Computed values

Crystal; Space group; measured; Functional; Remark; Result
CuNaCO3; Ibca; -; an independent-particle absorption spectrum (r2SCAN+rVV10, shifted to HSE06's gap); -; "birefringence at a wavelength of 589 nm 0.160; RI at 589 nm 1.97; computed absorption onset relative to the band gap 0.06 eV"
YC; Pnma; -; a learned potential, at 300 K with vibrations, on a structure that the potential relaxed and DFT didn't; -; volume at 300 K from a machine-learned potential including vibrational effects 15.72 Å^3/atom
UCu2O2Cl4; I4/m; -; r2SCAN+D4; -; "ρ 4.44 g/cc; decomposition energy ΔEd (compound minus competing phases) 135 meV/atom"
BiNaSe2; I41/amd; -; HSE06; -; computed minimum direct band gap 1.05 eV
elpasolite Cs2NaLaCl6; Fm-3m; -; HSE06; -; computed E_gap 6.52 eV
Ba2LaSbO6; R-3; -; PBEsol; -; magnetization M 0.00 μB per atom
AgSb6PTe2; R-3m; -; r2SCAN, for the best-conducting or the mean polarisation; -; lowest plasmon energy (best-conducting or mean polarization) 16.75 eV
La2Sb; I4/mmm; formation enthalpy -1.015 eV/atom (300 K, direct-reaction isoperibol calorimetry); r2SCAN+rVV10; -; heat of formation -1.09 eV/atom
layered Li2MnO3; C2/m; ordered moment 2.296 μB (single crystal, for Mn, 10 K, single-crystal neutron diffraction); r2SCAN+U; the magnetic order is undecided; "max. atomic moment 2.61 Bohr magnetons; saturation magnetization 0.00 T; energy advantage of parallel spin alignment over the best alternative arrangement 0.0 meV per magnetic atom"
HgCd(SCN)4; I222; -; r²SCAN; -; volume 22.3 Å^3/atom
tetragonal KN3; -; -; HSE06; -; magnetization M 0.00 μB per atom
KNa3Ra2; P63/mmc; -; r²SCAN; -; "ρ 2.78 g/cc; decomposition energy ΔEd (compound minus competing phases) 34 meV/atom; cohesive energy 1.15 eV/atom; density of states at the Fermi energy 0.80 per eV per atom"
Ga5AgMg2Li2; P42/m; -; r²SCAN; -; "energy width of the hyperbolic regime 0.00 eV; CIE 1976 a,b chroma 0.00; lightness L* 92; a* (redness/greenness) 0.00; b* 0.00; minimum plasma energy over polarizations 6.22 eV"
BaP2O6; P21/c; -; r2SCAN+rVV10; -; "frequency of the lowest Γ-point optical mode 52 cm-1; highest phonon frequency at Γ with the non-analytical term correction 1317 cm-1"
Hf2Zr3Ir3H; Cmcm; -; r²SCAN; -; volume 17.0 Å^3/atom
GaBa2Ge3; P-6m2; -; r²SCAN; -; magnetization M 0.00 μB per atom
Cs2RbBeI5; I4/mcm; -; r2SCAN+rVV10; -; volume 43.4 Å^3/atom
BePtPdLi; F-43m; -; phonons alone in r2SCAN, at 300 K; -; electron MFP at 300 K from r²SCAN 33.8 nm
half-Heusler SnPtZr; -; -; r²SCAN; -; computed minimum direct band gap 1.89 eV
LuAl3C3; P63/mmc; -; HSE06; -; computed E_gap 0.70 eV
SnTlKTe5; I4/mcm; -; r2SCAN+rVV10; -; computed E_gap 0.41 eV
KAcPo2; P4/mmm; -; r2SCAN+rVV10; -; "ρ 7.41 g/cc; cohesive energy 3.78 eV/atom; density of states at the Fermi energy 0.031 per eV per atom"
Rb3Sb2Br9; P-3m1; volume 37.89 Å³/atom (diffraction); r2SCAN+rVV10; -; volume 35.5 Å^3/atom
Bi2S2AtI; Pmm2; -; r2SCAN+rVV10, averaged at 300 K; -; avg. mh* 0.65 m_0
CoFeScSi2; I-4m2; -; r²SCAN; -; "ρ 5.29 g/cc; decomposition energy ΔEd (compound minus competing phases) 51 meV/atom; cohesive energy 5.14 eV/atom; density of states at the Fermi energy 0.43 per eV per atom"
BaH2S2; R-3m; -; r2SCAN+rVV10; -; magnetization M 0.00 μB per atom
KCs2SbCl6; Fm-3m; -; the Bethe-Salpeter equation (on r2SCAN's bands); -; "Bethe-Salpeter binding energy Eb of the first singlet exciton 1.047 eV; E(first bright exciton) − E(S1) 0.000 meV; first bright exciton's total oscillator strength 2.69 per nm³; singlet–triplet exchange splitting of the lowest exciton 1071.3 meV"
MgAl2B6; P6/mmm; -; isotropic Eliashberg theory in r2SCAN; -; r2SCAN superconducting transition temperature from isotropic Eliashberg theory 0.0 K
Ta8Hf; I4/mmm; -; r²SCAN; -; magnetization M 0.00 μB per atom
RbIBrCl; Cm; -; r2SCAN, of the electrons alone, at long wavelengths; -; "optical birefringence 0.807; index of refraction 1.913"
HgZn(SeCN)4; I-4; -; r²SCAN; -; "optical dielectric constant 3.62; frequency of the lowest Γ-point optical mode 37 cm-1; highest phonon frequency at Γ with the non-analytical term correction 2209 cm-1"
SnI; R-3m; -; r2SCAN+rVV10; -; magnetization M 0.00 μB per atom